Simulation summary

Crystal & Space group & System & Theory & Remark & Result & experiment \\
\hline
B2NP & R3m & uniaxial strain ε = +1.6% along [0001] & PBEsol & - & lattice parameter a 2.886 Å; c 14.64 Å; density 3.140 g/cm³; mean nearest-neighbor separation 1.692 Å; shortest B–neighbor distance in the first coordination shell 1.590 Å; d_max from B to its first coordination shell 1.992 Å & - \\
In2GaP2Bi & P3m1 & (0001) biaxial strain, ε = -1% & PBEsol & - & density of states within about 0.2 eV of the Fermi energy 0.049 states/eV per atom; total energy per atom referenced to zero strain 2.163 meV per atom; average in-plane stress (tensile positive) -1.236 GPa & - \\
SrMnO3 & P6_3/mmc & - & PBE & - & largest single-site spin moment (m_max) 2.439 μ_B & SrMnO3 (Pm-3m): ordered moment 2.6 μB (for Mn, 77 K, neutron diffraction) \\
Pd6Si2Ge & P-6 & - & SevenNet-0 (machine-learned potential) & - & cell volume per atom 15 A^3/atom & - \\
InSbS3 & - & 2D sheet & HSE06@PBE & - & computed E_g 1.5 eV & - \\
Li3Bi & P6_3/mmc & uniaxial strain ε = +1.6% along [11-20] & PBEsol & - & lowest zone-centre optic mode frequency (negative when imaginary) 37.07 cm-1 & - \\
Ge2Bi2Te5 & Cm & (100) biaxial strain, ε = +1% & PBEsol & - & cell volume per atom 33 A^3/atom & - \\
Ga2SeTe2 & R-3m & - & LDA & - & density of states within about 0.2 eV of the Fermi energy 0.396 states/eV per atom & - \\
zincblende InP & - & uniaxial strain ε = -2% along [110] & PET-OMat-S (machine-learned potential) & without LO-TO splitting & highest Γ-point phonon frequency 289 cm-1 & unstrained InP (zincblende, F-43m): highest zone-centre phonon 308.2 cm⁻¹ (4.2 K, quoted from earlier work) \\
ordered CoGe0.4Si0.6 & P4/mmm & - & TPSS & - & density of states within about 0.2 eV of the Fermi energy 0.477 states/eV per atom; spin polarisation near the Fermi level -24.44 %; largest single-site spin moment (m_max) 0.760 μ_B & - \\
kesterite Cu2NiSnSe4 & - & +1.5% (110) biaxial strain, out-of-plane dimension fixed & PBE & - & density of states within about 0.2 eV of the Fermi energy 0.749 states/eV per atom & - \\
InGaAlAs3 & Fdd2 & - & HSE06 & doubtful: it includes the strain energy of another functional's geometry & total energy with respect to the Cm-ordered phase 3.967 meV per atom & - \\
GaTe & R3m & - & PBE & doubtful: it includes the strain energy of another functional's geometry & ΔE relative to P63/mmc -0.63 meV per atom & - \\
PtGe2 & P6/mmm & - & rSCAN & doubtful: it includes the strain energy of another functional's geometry & ΔE relative to Pnnm 694.7 meV per atom & - \\
zincblende ZnSe & - & - & PBEsol+D3 & - & computed minimum direct energy gap 1.377 eV & band gap 2.67 eV (300 K, direct) \\
Sb3InSe2Te4 & - & 2D sheet, uniaxial strain of +1.5% in the sheet plane, transverse to the shortest primitive vector & HSE06@PBE & doubtful & E_vac − E_CBM 4.3 eV & - \\
NbTi3Si2Ge2 & Pm & -1.5% biaxial strain in the (001) plane & r²SCAN+D3(BJ) & doubtful: it includes the strain energy of another functional's geometry & total energy per atom referenced to zero strain -2.485 meV per atom & - \\
ordered Sn0.5Ge0.5Te2 & - & 2D sheet & PBE & - & workfunction 5.0 eV & - \\
SnCdS2 & P4/mmm & - & vdW-DF-C09 & - & density of states within about 0.2 eV of the Fermi energy 0.177 states/eV per atom & - \\
AuSbPBr & P3m1 & P = 2 GPa & PBE & - & density of states within about 0.4 eV of the Fermi energy 0.423 states/eV per atom & - \\
Ge2SiC & P-6m2 & - & LDA+SOC & - & computed E_g 0.0 eV & - \\
Ba2AsVO6 & P4/mmm & with the lattice vectors of Ba2SbVO6 & HSE06 & - & net spin moment 0.0 μB/atom & - \\
PdSe & Fm-3m & - & PBEsol & - & density 8.738 g/cm³; mean nearest-neighbor separation 2.602 Å; lattice parameter a 5.204 Å; shortest Pd–X distance (X any atom) 2.602 Å & PdSe (P42/m): density 7.8 g/cm³ \\
PtV2Nb2O9 & Cmc2_1 & - & PBE+U & - & cell volume per atom 12 A^3/atom & - \\